First-principles data

SevenNet-l3i5 (machine-learned potential) gives Cl5Cs2KOZr (I4mm) a softest optical mode frequency at q = 0 (negative if unstable) of -46.09 cm^-1. PBEsol+D3(BJ) gives Se4TeZn5 (Immm) a density of states within about 0.2 eV of the Fermi energy of 0.255 states/eV per atom. DFT (r2SCAN) gives cadmium diphosphide (Pna21) (remark: doubtful: two programs disagree under PBEsol) a volume per atom of 23.4 A^3/atom. Experiment gives it a volume of 23.07 Å³/atom (diffraction). DFT-PBEsol gives BaCuP3Si2 (P21/m) a Debye temperature (elastic) of 318.2 K. sX-LDA gives Br6Mo (R-3) (under 2 GPa pressure) a volume per atom of 25.0 A^3/atom. PBEsol+SOC predicts that FeO3Pt (R-3) (remark: not the ground state) has a maximum atom-resolved spin moment of 3.480 μB and a largest single-atom μ_orb (magnitude) of 0.060 μB. hybrid DFT (HSE06) predicts that Cd3SeSn2Te4 (I4mm) has a density of states within about 0.2 eV of the Fermi energy of 0.117 states/eV per atom. HSEsol predicts that AgAl4 (R-3m) has a volume per atom of 16.2 A^3/atom.